Formula, Space group, System, Theory, E_vac − E_VBM [eV], measured
SnGeSb4Te8, C2/m, "sheet, 2 layers", HSE06@PBE, 4.66, -
β-AsBiO4(001) slab, -, 11.6 Å thick layer, LAK, 7.62, -
Ga2InP3(010) slab, "Imm2, orthorhombic", 5.9 Å thick layer, GGA-PBEsol, 5.35, -
SnBiSbTe4, -, sheet, revPBE, 5.03, -
BiSbSe2Te, "C2/m, monoclinic", "sheet, 1-layer-thick film", PBEsol+D3, 5.48, -
C6PbSi5(10-10) slab, "P31m, trigonal", 14.4 Å thick layer, HSE06@PBE, 6.38, -
rhombohedral Sb2Se3, "R-3m, rhombohedral", "sheet, 2 monolayers", r²SCAN+rVV10, 5.29, "Sb2Se3 (orthorhombic, Pbnm setting, Pnma): ionisation energy = 5.13 eV ((100) face, XPS valence band edge and secondary electron cut-off)"
Pb6S5Se, C2/m, "(100) surface, 6.4 Å film", GGA-PBE, 4.35, -